HSE06+D3(BJ) gives příbramite (CuSbSe2) (-2% isotropic strain within the (010) plane) a calculated VBM–CBM gap of 1.18 eV. In the lab, CuSbSe2 (orthorhombic, Pnma) shows an optical gap of 1.05 eV (single crystal, solvothermally grown). revTPSS gives 2H-SiC in P63mc, hexagonal a calculated VBM–CBM gap of 2.10 eV. Measurements on it find a band gap of 3.2 eV (2H). HSE06@PBE predicts that monoclinic LuGaO3 in C2/m, monoclinic has a calculated VBM–CBM gap of 4.60 eV. revPBE gives SrBaRu2O6 in P4/mmm (-1.5% biaxial strain in the (001) plane) a calculated VBM–CBM gap of 0.00 eV. LDA gives tetragonal Cu2LiP2 in I4/mmm, tetragonal (uniaxial [001] strain of +2.4%, laterally clamped) a calculated VBM–CBM gap of 0.00 eV. BLYP predicts that trigonal ReNbS4 in P-3m1, trigonal has a calculated VBM–CBM gap of 0.00 eV. Measurements on ReNbS4 (alloy, P-6m2) find an optical gap of 1.03 eV (1 layer, FTIR absorption onset). SCAN gives BeGeP2 in I-42d (-1.5% uniaxial strain along [001]) a calculated VBM–CBM gap of 1.06 eV. AM05 gives rhombohedral Mg2GeCuO4 in R3m, rhombohedral a calculated VBM–CBM gap of 0.00 eV. r²SCAN predicts that B1 LaSb (+1.5% isotropic strain within the (001) plane) has a calculated VBM–CBM gap of 0.00 eV. In experiments on unstrained LaSb (NaCl type, Fm-3m), the band gap is 0 eV (a metal, no gap). HSE06@PBE predicts that Ca2SrP2O8 in R-3m (+1.2% uniaxial strain along [0001]) has a calculated VBM–CBM gap of 7.45 eV. GLLB-SC gives monoclinic MgNaBO3 in C2/c, monoclinic (under uniaxial strain of -0.5% in the [100] direction) a calculated VBM–CBM gap of 7.28 eV. HSE06@PBE gives rhombohedral In2SeS in R3m, rhombohedral a calculated VBM–CBM gap of 1.20 eV. LDA gives CuTiO2 in R-3m a calculated VBM–CBM gap of 0.00 eV. PW91 predicts that Nb3B4 in Immm has a calculated VBM–CBM gap of 0.00 eV. In experiments on it, the band gap is 0 eV (metallic, no gap). PBE gives tetragonal Ga3Ta in I4/mmm, tetragonal (+1% isotropic strain within the (001) plane) a calculated VBM–CBM gap of 0.00 eV. HSE06@PBE gives rhombohedral NbLiO3 in R3c, rhombohedral (+1.2% isotropic strain within the (11-20) plane) a calculated VBM–CBM gap of 5.42 eV. As measured, unstrained NbLiO3 (trigonal, R3c) has a band gap of 4.2 eV (single crystal).